Computed values

Formula & Symmetry & System & Theory & Remark & Result & experiment \\
\hline
Sr$_{4}$Ba$_{3}$O$_{7}$ & R$\bar{3}$m, #166 & - & the study of doping limits (r2SCAN, against HSE06's band edges) & - & p-type pinning level E$_{pin}$ − E$_{VBM}$ 0.45 eV; n-type doping limit (E$_{CBM}$ − E$_{F}$) -0.24 eV & - \\
(10$\bar{1}$)-oriented Sn$_{3}$Ti$_{12}$HfO$_{32}$ surface & C2, #5 & - & r2SCAN meta-GGA & - & surface energy σ 1.62 J m⁻² & - \\
Ni$_{4}$Co$_{25}$ & I$\bar{4}$3m, #217 & dilute Mn impurity & r2SCAN meta-GGA & - & solution energy of Mn relative to its pure element -1.01 eV; solution enthalpy ΔH$_{sol}$ of Mn at the solid solubility limit -0.45 eV; Mn impurity relaxation volume Ω$_{rel}$ 2.7 Å3 & - \\
Bi$_{2}$BaO$_{6}$ & P$\bar{3}$1m, #162 & interstitial oxygen & r2SCAN, against HSE06's band edges & - & position of the defect's donor level below E$_{CBM}$ 1.10 eV; depth of the defect's deepest level from the nearer band edge 1.10 eV & - \\
Ca5Ga2As6 & Pbam & - & r2SCAN+rVV10 & - & G 39 GPa; elastic modulus 95 GPa & - \\
double perovskite bismuth nickel manganese oxide & P2$_{1}$/c, #14 & - & r2SCAN meta-GGA & - & largest local moment 2.61 μ_B; μ_0M_s 0.51 T; magnetic energy difference ΔE = E$_{other}$ − E$_{FM}$ (lowest-energy other order) 4 meV per magnetic atom & Bi2NiMnO6 (C2): saturation moment per atom = 0.4 μB (bulk) \\
(201)-oriented B20 cobalt monogermanide surface & - & - & r2SCAN meta-GGA & - & surface energy σ 1.23 J m⁻² & - \\
Ca3Pt2P3 & Cmcm & (010) surface & RPBE & - & DFT-RPBE adsorption energy E$_{ads}$ of H -0.08 eV; DFT-RPBE adsorption energy E$_{ads}$ of S -1.219 eV; RPBE adsorption energy difference E$_{ads}$(H) − E$_{ads}$(S) 1.14 eV & - \\
antiperovskite Sc3InN & Pm-3m & - & r2SCAN+rVV10 & - & atomic volume 17.5 Å3/atom & volume = 17.60 Å³/atom (diffraction) \\
TlMn$_{8}$Sr$_{8}$Na$_{7}$H$_{48}$ & Imm2, #44 & - & r2SCAN meta-GGA & - & atomic volume 11.3 Å3/atom & - \\
YNaTe$_{4}$ & P4/nbm, #125 & - & r2SCAN+rVV10 & with most of the surface rearranged & elongation of the equilibrium crystal shape 1; flatness of the equilibrium crystal shape 1.31; dominant facet family's share of the equilibrium crystal shape (ECS) area 33 %; surface energy weighted by Wulff facet area fractions 0.47 J m⁻²; ΔE$_{f}$ (5 nm particle) -0.911 eV atom⁻¹; equilibrium morphology sphericity 0.94 & - \\
BiTaO4 & Pnna & - & r2SCAN0 & - & atomic volume 13.6 Å3/atom & volume = 13.72 Å³/atom (diffraction) \\
TiCoBi & F-43m & (100) surface, no spin & r2SCAN+rVV10 & - & surface energy σ 1.93 J m⁻² & - \\
MoLa$_{6}$O$_{12}$ & R$\bar{3}$, #148 & - & r2SCAN+rVV10 & - & magnetization M 0.00 μ_B/atom & - \\
(11$\bar{2}$3)-oriented SnLiBr$_{3}$ surface & R3c, #161 & - & r2SCAN+rVV10 & - & surface energy σ 0.24 J m⁻² & - \\
niobium tetrafluoride & I4/mmm, #139 & - & r2SCAN meta-GGA & - & ΔH$_{f}$ -3.23 eV atom⁻¹ & - \\
(03$\bar{2}$)-oriented AuGe$_{15}$Te$_{8}$Se$_{8}$ surface & P1, #1 & - & r2SCAN meta-GGA & - & surface energy σ 0.20 J m⁻² & - \\
TiP-type HfAs & P63/mmc & - & r2SCAN meta-GGA & - & density 10.68 g/cm³; energy above the convex hull of competing phases -194 meV atom⁻¹; cohesive energy E$_{c}$ 5.81 eV atom⁻¹; N(E$_{F}$) 0.29 per eV per atom & - \\
V$_{5}$GeSi$_{2}$ & I4/mcm, #140 & - & r2SCAN meta-GGA & - & average formation energy E$_{f}$ for a vacancy set 1.90 eV & - \\
Al$_{2}$GaP$_{3}$ & Cc, #9 & palladium-on-aluminum substitution & the study of a defect (r2SCAN, against HSE06's band edges) & - & ΔE$_{f}$ of the defect at midgap under optimal growth conditions for its formation 2.49 eV; formation energy of the defect on its preferred site (Fermi level at midgap, most favourable chemical potentials) 2.49 eV & - \\
Ti$_{2}$Ba$_{3}$O$_{6}$ & I4/mmm, #139 & - & r2SCAN meta-GGA & - & ΔH$_{f}$ -3.10 eV atom⁻¹ & - \\
LaCu3 & Pnma & (101) surface & r2SCAN meta-GGA & - & r2SCAN-calculated fluorine adsorption energy ΔE_F -2.333 eV & - \\
(112)-oriented CoMn$_{2}$Ge surface & Imm2, #44 & - & RPBE & relaxed again into space group I-4m2 & DFT-RPBE adsorption energy E$_{ads}$ of H -0.67 eV; DFT-RPBE adsorption energy E$_{ads}$ of N -0.68 eV; RPBE adsorption energy difference E$_{ads}$(H) − E$_{ads}$(N) 0.00 eV & - \\
Ta$_{15}$Rb$_{2}$O$_{32}$ & R$\bar{3}$, #148 & - & r2SCAN meta-GGA & - & density 8.88 g/cm³; energy above the convex hull of competing phases -12 meV atom⁻¹; cohesive energy E$_{c}$ 7.25 eV atom⁻¹; N(E$_{F}$) 0.18 per eV per atom & - \\
AlFe$_{3}$Zr$_{2}$ & P6$_{3}$/mmc, #194 & - & r2SCAN+rVV10 & - & largest local moment 2.30 μ_B; μ_0M_s 0.00 T; spin polarization ratio at the Fermi energy (absolute value) 0.00 %; magnetic energy difference ΔE = E$_{other}$ − E$_{FM}$ (lowest-energy other order) -14 meV per magnetic atom & - \\
MoZrN & P4/nmm, #129 & - & r2SCAN meta-GGA & - & G 147 GPa; elastic modulus 372 GPa & - \\
(0001)-oriented Na$_{2}$Cs$_{2}$As surface & R$\bar{3}$m, #166 & - & r2SCAN+rVV10 & - & surface energy σ 0.14 J m⁻² & - \\
BiTlO$_{3}$ & R3c, #161 & - & HSE06 hybrid DFT & - & magnetization M 0.00 μ_B/atom & - \\
(100)-oriented WTi$_{7}$N$_{8}$ surface & Fm$\bar{3}$m, #225 & - & r2SCAN+rVV10 & - & surface energy σ 1.76 J m⁻² & - \\
rhodium silicide & P2$_{1}$/c, #14 & - & r2SCAN meta-GGA & - & density 8.24 g/cm³; energy above the convex hull of competing phases 25 meV atom⁻¹; cohesive energy E$_{c}$ 5.86 eV atom⁻¹; N(E$_{F}$) 0.07 per eV per atom & RhSi (cubic, P213): density = 8.513 g/cm³ \\
gadolinium indate & P6$_{3}$cm, #185 & - & r2SCAN meta-GGA & - & flatness of the equilibrium crystal shape 1; surface energy weighted by Wulff facet area fractions 1.18 J m⁻²; ΔE$_{f}$ (5 nm particle) -2.646 eV atom⁻¹ & - \\
scandium monosilicide & Pnma, #62 & - & r2SCAN meta-GGA & - & G 80 GPa; elastic modulus 192 GPa & - \\